(NH4)2HgCl4·H2O (Pbam): theory against experiment

Volume
- expt.: 12.91 Å³/atom (299 K, diffraction)
- calculated, r2SCAN+rVV10: 12.17 Å³/atom